DFT results

We ran r2SCAN+rVV10 on tetragonal In1 La1 Sb1 (space group I4₁md, No. 109) and found that its density of states within about 0.2 eV of the Fermi level is 0.359 states/eV per atom.
When tetragonal Nb1 Ru4 Ta1 Ti2 (space group P4/mmm, No. 123) is calculated with r2SCAN (remark: doubtful), the density of states within about 0.2 eV of the Fermi level is 0.756 states/eV per atom.
When fct CoPt (at p = 6 GPa) is calculated with r2SCAN, the density of states within about 0.2 eV of the Fermi level is 0.724 states/eV per atom, the mean Fermi velocity is 4.680 10⁵ m/s, the spin polarisation near the Fermi level is -59.05 % and the largest spin moment on one atom is 2.126 μB. When CoPt (P4/mmm) is measured, the ordered moment is 1.7 μB (for Co, on a powder).
When tetragonal As1 B1 In1 P1 (space group P-4m2, No. 115) is calculated with r2SCAN+SOC (remark: doubtful), the density of states within about 0.2 eV of the Fermi level is 0.051 states/eV per atom.
We ran r2SCAN on tetragonal B2 Nb2 Ta1 (space group P4/mbm, No. 127) ((001)-plane biaxial strain: +4.5%) and found that its density of states within about 0.2 eV of the Fermi level is 0.330 states/eV per atom, its energy relative to the unstrained cell is 80.49 meV/atom and its mean in-plane stress, positive in tension is 20.46 GPa.
When trigonal Nb1 S4 Sn1 (space group P-3m1, No. 164) is calculated with PBE+D3(BJ), the density of states within about 0.2 eV of the Fermi level is 0.370 states/eV per atom, the shear modulus (Hill average) is 29.34 GPa, the Young's modulus (Hill average) is 71.79 GPa, the elastic constant C11 is 146.6 GPa, the elastic constant C12 is 36.35 GPa and the elastic constant C13 is 13.34 GPa.
When trigonal ordered Sn₀.₅Ge₀.₅ (space group P3m1, No. 156) (ε_[0001] = -1.2%, uniaxial) is calculated with PBE+rVV10L, the density of states within about 0.2 eV of the Fermi level is 0.110 states/eV per atom.
We ran PBEsol on tetragonal C2 Mn6 Si1 Sn1 (space group P4/mmm, No. 123) (lattice fixed to that of Mn₆GaSnC₂) and found that its density of states within about 0.2 eV of the Fermi level is 0.712 states/eV per atom, its spin polarisation near the Fermi level is -37.36 % and its largest spin moment on one atom is 1.037 μB.
We ran r2SCAN on Re3B (space group Cmcm) (-1% biaxial strain in the (001) plane) and found that its density of states within about 0.2 eV of the Fermi level is 0.545 states/eV per atom, its energy relative to the unstrained cell is 4.544 meV/atom and its mean in-plane stress, positive in tension is -5.955 GPa.
We ran LDA on tetragonal As1 Br3 Mg2 Pb1 (space group P4/mmm, No. 123) (lattice fixed to that of Mg₂PbPBr₃) and found that its density of states within about 0.2 eV of the Fermi level is 0.139 states/eV per atom.
We ran PBE on hcp silver and found that its density of states within about 0.2 eV of the Fermi level is 0.293 states/eV per atom, its mean Fermi velocity is 13.16 10⁵ m/s, its shear modulus (Hill average) is 27.84 GPa, its Young's modulus (Hill average) is 75.81 GPa, its energy relative to the fcc structure is 1.66 meV/atom and its Poisson's ratio (Hill average) is 0.361. Measurements on Ag (Fm-3m) find a shear modulus of 30.3 GPa (293 K, isotropic aggregate). Measurements on Ag (fcc, Fm-3m) find a Young's modulus of 83 GPa and a Poisson's ratio of 0.37 (annealed).
We ran PBEsol on a two-dimensional (2D) nanosheet of Li1 S4 Ta2 and found that its density of states within about 0.2 eV of the Fermi level is 0.350 states/eV per atom.